Simulation summary

crystal	symmetry	system	method	remark	result	experimental value
rhombohedral ordered Si0.5Ge0.5	R-3m	under biaxial strain of +0.75% in the (0001) plane	PW91	doubtful: the gap is so narrow that the bands may be inverted	directionally averaged hole effective mass (harmonic mean) 0.072 mₑ	-
MoSTe	-	nanosheet, in-plane ε_xx = ε_yy = +2%	PET-OMat-S (machine-learned potential)	-	strain energy 10.34 meV per atom; mean in-plane 2D stress (positive = tensile) 2.408 N/m	-
monoclinic Zn3Cd3STe5	Cm	-	PET-OMAD-S (machine-learned potential)	-	formation energy -0.41 eV/atom	-
hexagonal Ni6CSi2	P-62m	-	PET-OMat-S (machine-learned potential)	-	lowest q = 0 optical phonon frequency ν_opt (minus sign if imaginary) 141.3 cm-1	-
monoclinic Mo2WGeSi5	Cm	-3.6% [010] uniaxial strain	MACE-MPA-0 (machine-learned potential)	-	strain energy 29.77 meV per atom; uniaxial normal stress (compression negative) -19.42 GPa	-
hexagonal HfBeSi	P63/mmc	-	WC	-	volume 13.9 Å^3/atom	-
trigonal CuI	P3m1	under biaxial strain of +2% in the (0001) plane	GLLB-SC	-	average electron effective mass 0.23 mₑ	unstrained CuI (F-43m): electron mass 0.33 m_e (from emission band temperature shift, exciton-electron collision emission)
monoclinic ordered CdS0.5Se0.5	Cm	-	PBE	-	formation energy -0.65 eV/atom	-
tetragonal B2S2Te	I41md	under 1.5 GPa pressure	mBJ	-	computed E_g^dir 2.533 eV	-
orthorhombic ordered Sn0.5Si0.5O2	Cmmm	-	GW (G0W0@PBEsol)	-	computed bandgap 4.28 eV	-
ordered ZrS1.5Se0.5	-	nanosheet, in-plane ε_xx = ε_yy = +0.8%	PBEsol	-	electron affinity 5.75 eV	-
Hg6Si2O7	-	nanosheet, uniaxial Δa/a_0 = +2.4% at fixed transverse dimensions, with a the shortest lattice vector	PET-MAD-S 1.6 (machine-learned potential)	-	strain energy 1.995 meV per atom; in-plane uniaxial stress (+ tensile, − compressive) 0.722 N/m	-
ReNbS4	-	nanosheet, in-plane ε_xx = ε_yy = +2.4%	r2SCAN	-	E_vac − E_VBM 5.78 eV	-
MoSSe	-	nanosheet	PBE	doubtful	electron affinity 4.15 eV	-
cubic SnFe3	Pm-3m	-	CHGNet 0.3.0 (machine-learned potential)	-	modulus of rigidity (Hill average) 30.02 GPa; Young's modulus (Voigt–Reuss–Hill average) 82.37 GPa; C11 132.2 GPa; C12 94.71 GPa; C44 41.20 GPa; ν_H 0.372	-
orthorhombic Zn3CdS2Te2	Cmm2	under biaxial strain of +1% in the (010) plane	r2SCAN	-	strain energy 1.422 meV per atom; ⟨σ_∥⟩ (tension positive) 0.999 GPa	-
orthorhombic HCrO2	Pnma	-	MACE-MPA-0 (machine-learned potential)	-	volume 8.4 Å^3/atom	HCrO2 (Pmn21): volume 7.70 Å³/atom (diffraction)
IrAl2	P4/mmm	+1% biaxial strain in the (001) plane	MACE-MPA-0 (machine-learned potential)	-	strain energy 3.611 meV per atom; ⟨σ_∥⟩ (tension positive) 3.335 GPa	-
ScAlN2	R-3m	+1.2% biaxial strain in the (10-10) plane	PBE	-	volume 10.2 Å^3/atom	-
CsCl-type CdAg	-	-	PBE+D3(BJ)	-	volume 18.3 Å^3/atom	volume 18.46 Å³/atom (diffraction)
tetragonal Ni2Co2RuSi10	I4mm	under biaxial strain of -2.25% in the (001) plane	SevenNet-0 (machine-learned potential)	-	strain energy 2.571 meV per atom; ⟨σ_∥⟩ (tension positive) -1.547 GPa	-
hexagonal Y3LiS3TeSe	P-6	-	PBEsol	-	formation energy -1.38 eV/atom	-
YGaO3	R32	-	PBEsol	-	average electron effective mass 0.36 mₑ	-
CuPt-ordered Ga2PAs	R3m	on the lattice of Al2PAs	PBEsol	-	lowest q = 0 optical phonon frequency ν_opt (minus sign if imaginary) 69.20 cm-1	-
Ti3Pt3GeSi2	P-62m	-	PET-OMat-S (machine-learned potential)	-	formation energy -0.87 eV/atom	-
wurtzite GaP	P63mc	-1% [11-20] uniaxial strain	PBEsol	-	lowest q = 0 optical phonon frequency ν_opt (minus sign if imaginary) 73.20 cm-1; mean clamped-ion dielectric constant 10.34; n_∞ (orientational average) 3.216	unstrained GaP (F-43m): electronic permittivity 9.11 (300 K); unstrained GaP (sphalerite, F-43m): refractive index 3.37
rhombohedral ordered Ge1.5Si1.5N4	R3	-	r2SCAN	doubtful	directionally averaged hole effective mass (harmonic mean) 1.504 mₑ	-
LaPbAlNbO6	F-43m	-1.5% biaxial strain in the (001) plane	r2SCAN+rVV10	-	density of electronic states g(E) within roughly 0.2 eV on either side of the Fermi level 0.507 states/eV per atom	-
rhombohedral In2AlScO6	R3	uniaxial [0001] strain of -4.5%, laterally clamped	PBE	doubtful	directionally averaged hole effective mass (harmonic mean) 3.311 mₑ	-
ScVBr6	P-31m	-	vdW-DF-cx	-	volume 28.9 Å^3/atom	-
trigonal ordered Ga0.5Al0.5N	P3m1	-	PBEsol	-	average electron effective mass 0.23 mₑ	-
monoclinic CuInCs2O2	C2/m	-	PBEsol	-	lowest q = 0 optical phonon frequency ν_opt (minus sign if imaginary) -124.0 cm-1	-